First-principles data

monoclinic Li2Mn5F12 in C2/m, no. 12 was studied in r²SCAN+U, where its volume equals 11.3 Å³/atom.
orthorhombic BaHgSe2 in Pmc2_1, no. 26 was studied in DFT-r2SCAN, where its volume equals 31.8 Å³/atom. Measurements on BaHgSe2 (Pmc21) find a volume of 30.76 Å³/atom (153 K, diffraction).